Computed values

Crystal, Space group, Case, Functional, Remark, Result, experimental value
HfTi2Mo, Immm, -, MACE-MPA-0 (machine-learned potential), -, bulk modulus 131 GPa, -
AlInTe2, I222, -, LAK, doubtful: it includes the strain energy of another functional's geometry, energy of mixing from InTe and AlTe in the I4/mcm structure 12.99 meV/atom, -
Sc4IrAg3, #123, -, r2SCAN+SOC, -, density of states within about 0.2 eV of the Fermi level 0.735 states/eV per atom, -
HfZrS4, #12, -4.5% strain applied along the [010] axis, HSE06+D3(BJ), -, calculated smallest direct gap 1.319 eV, -
InGa5Bi6, P3m1, -, optPBE-vdW, "doubtful: differences from other cells or methods may come from unequal k-meshes, smearings or other settings", lowest optical phonon at the zone centre (negative if imaginary) 18.61 cm⁻¹, -
MgBeGe2As4, #82, -, GGA-PBEsol, -, elastic constant C33 100.7 GPa; elastic constant C44 44.78 GPa; highest zone-centre vibration of the computed cell 483.4 cm⁻¹; Poisson's ratio (Hill average) 0.274; longitudinal speed of sound in a polycrystal 4.964 km/s; transverse speed of sound in a polycrystal 2.771 km/s, -
Nb4B2SnTe, #187, -2.4% strain applied along the [11-20] axis, MACE-MPA-0 (machine-learned potential), without LO-TO splitting, highest zone-center phonon frequency 480 cm⁻¹, -
Ga3P2Sb, #44, -, r²SCAN, -, volume 22.8 Å³ per atom, -
MgCd3Te4, #156, +2% strain applied along the [1-100] axis, HSE, -, volume 35.2 Å³ per atom, -
CoGe2, #12, -, r²SCAN, -, shortest distance from Co to another atom 2.363 Å, -
ScLiZnAl, #216, -, GGA-PBEsol, -, lowest optical phonon at the zone centre (negative if imaginary) 198.3 cm⁻¹, -
BaZrO3, #167, -, r²SCAN, -, volume 14.9 Å³ per atom, BaZrO3 (Pm-3m): volume 14.73 Å³/atom (diffraction)
Zr2Nb2AlGa, Cmcm, -, HSE, -, calculated band gap 0.00 eV, -
Ti3Ni3GeSi2, #189, -, OFR2, -, volume 13.1 Å³ per atom, -
ScPtZn, #189, -, r²SCAN, -, volume 17.3 Å³ per atom, -
SrGe2Te3, #164, -, SCAN, -, formation energy -0.58 eV per atom, -
Sc3GaO6, #164, -, SCAN, -, calculated band gap 2.96 eV, -
CsRbLi4BiSb, #25, P = 8 GPa, PBEsol+D3(BJ), -, volume 22.0 Å³ per atom, -
BaSrMoWO8, #119, -, HSE, doubtful: it includes the strain energy of another functional's geometry, energy of mixing from BaSrMo2O8 and BaSrW2O8 in the I-4m2 structure -0.984 meV/atom, -
CdSb2, #98, (110)-plane biaxial strain: +0.75%, SG4, -, "density of states within about 0.2 eV of the Fermi level 0.131 states/eV per atom; energy relative to the unstrained cell 0.734 meV/atom; mean in-plane stress, positive in tension 0.580 GPa", -
Rb2CuAgZn2Se4, #12, -, r2SCAN+D3(BJ)-ATM, -, calculated band gap 2.13 eV, -
WPdNi, #63, -, PET-OMat-S (machine-learned potential), -, shear modulus (Hill average) 83.41 GPa; Young's modulus (Hill average) 223.9 GPa; Poisson's ratio (Hill average) 0.342; longitudinal speed of sound in a polycrystal 4.986 km/s; transverse speed of sound in a polycrystal 2.441 km/s; elastic Debye temperature 340.3 K, -
BaNa2Y, #123, -, HSE, doubtful: it relaxed to a cell whose proportions differ from the given one's by over 8%, volume 41.5 Å³ per atom, -
In3Te4, #166, (0001)-plane biaxial strain: -1%, HISS, -, calculated band gap 0.00 eV, -